Simulation summary

HfZrMoRh (space group P4mm) (under an applied pressure of 9 GPa) was studied in r²SCAN, where its average volume per atom equals 17.0 Å^3/atom.
Within HSE, In₃Al₃N₂As₄ (space group P3m1) is found to have an average volume per atom of 20.9 Å^3/atom.
Mg2PtGaO6 (space group R3) was studied in GGA-PBEsol, where its average volume per atom equals 10.2 Å^3/atom.
Cd₂SbAsBr₂ (space group Pm) was studied in rVV10, where its average volume per atom equals 30.3 Å^3/atom.
Within vdW-DF3-opt2, CsIF₆ (space group R3̄) (+1% isotropic strain within the (101̄0) plane) is found to have an average volume per atom of 18.6 Å^3/atom.
Within r²SCAN, Ba₂AlNbO₆ (space group Fm3̄m) (+1.2% axial strain in the [111] direction) is found to have an average volume per atom of 12.8 Å^3/atom.
HP3-SiS₂ was studied in DFT-LDA, where its average volume per atom equals 20.7 Å^3/atom. In experiments on SiS2 (I-42d), the volume is 21.34 Å³/atom (diffraction).
Within AM05, Na₂SnZrSe₃S (space group Pm) is found to have an average volume per atom of 23.9 Å^3/atom.
ZrTi2InB (space group P4/mmm) was studied in r²SCAN, where its average volume per atom equals 17.5 Å^3/atom.
Within GGA-PBEsol, ScAl₃N₄ (space group R3m) is found to have an average volume per atom of 11.4 Å^3/atom.
Within r²SCAN+D3(BJ), La₂YCl₃ (space group C2/m) is found to have an average volume per atom of 30.1 Å^3/atom.
K₆O₂Te (space group P3̄1m) was studied in r²SCAN, where its average volume per atom equals 34.4 Å^3/atom.
Within LAK, MgNi₃B (space group Pm3̄m) is found to have an average volume per atom of 11.6 Å^3/atom.
MgCd₄S₂Se₃ (space group R3m) (-3% axial strain in the [0001] direction) was studied in PET-MAD-S 1.6+D3(BJ) (machine-learned potential), where its average volume per atom equals 26.1 Å^3/atom.
V₃Mo (space group P4/mmm) was studied in r²SCAN, where its average volume per atom equals 13.8 Å^3/atom.
α-Ga2O3 (space group R-3c) (+3% biaxial strain in the (10-10) plane) was studied in GGA-PBEsol, where its average volume per atom equals 10.1 Å^3/atom. Measurements on unstrained Ga2O3 (C2/m) find a volume of 10.44 Å³/atom (273 K, diffraction).
Within HSE, In4O5Te (space group C2/m) is found to have an average volume per atom of 17.3 Å^3/atom.
AgBiOSe (space group P4/nmm) was studied in DFT-LDA, where its average volume per atom equals 18.0 Å^3/atom.
Within PET-OMat-S (machine-learned potential), Al2Te3 (space group Cc) is found to have an average volume per atom of 33.1 Å^3/atom.
marcasite-type RuN₂ was studied in r²SCAN+rVV10, where its average volume per atom equals 9.0 Å^3/atom.
Sb2Se3 (space group P-3m1) was studied in vdW-DF3-opt1, where its average volume per atom equals 27.3 Å^3/atom. In experiments on Sb2Se3 (Pnma), the volume is 26.92 Å³/atom (diffraction).
Sc₂FeRuIn₂ (space group Amm2) (+1.2% axial strain in the [100] direction) was studied in DFT-LDA, where its average volume per atom equals 16.9 Å^3/atom.
Ta₃C₂S (space group P6₃/mmc) was studied in GGA-PBEsol, where its average volume per atom equals 12.3 Å^3/atom.
CaTiPt₂Sn (space group I4̄m2) was studied in PET-MAD-S 1.6 (machine-learned potential), where its average volume per atom equals 20.8 Å^3/atom.
MgScInGa (space group Pmmm) was studied in GGA-PBEsol, where its average volume per atom equals 19.5 Å^3/atom.
Sn₂GeSTe₂ (space group P3m1) (under an applied pressure of 8 GPa) was studied in DFT-LDA, where its average volume per atom equals 23.8 Å^3/atom.
Within DFT-LDA, BaPt₂As (space group I4̄2d) (under an applied pressure of 1 GPa) is found to have an average volume per atom of 26.1 Å^3/atom.
ZrTi₃S₈ (space group R3̄m) was studied in HSE, where its average volume per atom equals 20.7 Å^3/atom.
Within PET-OMat-S (machine-learned potential), Ba₄Sn₂SeS₇ (space group P1) is found to have an average volume per atom of 31.8 Å^3/atom.
Within HSE03, CrPt₂Ni (space group P4/mmm) is found to have an average volume per atom of 14.1 Å^3/atom.
Within PET-OMAD-S+D3(BJ) (machine-learned potential), CSe2 (space group Cmce) (at 1.5 GPa) (remark: doubtful: it relaxed to a cell whose proportions differ from the given one's by over 8%) is found to have an average volume per atom of 22.0 Å^3/atom.
Within GGA-PBEsol, BaAg2S2 (space group I4/mmm) is found to have an average volume per atom of 21.6 Å^3/atom. As measured, BaAg2S2 (P-3m1) has a volume of 23.97 Å³/atom (diffraction).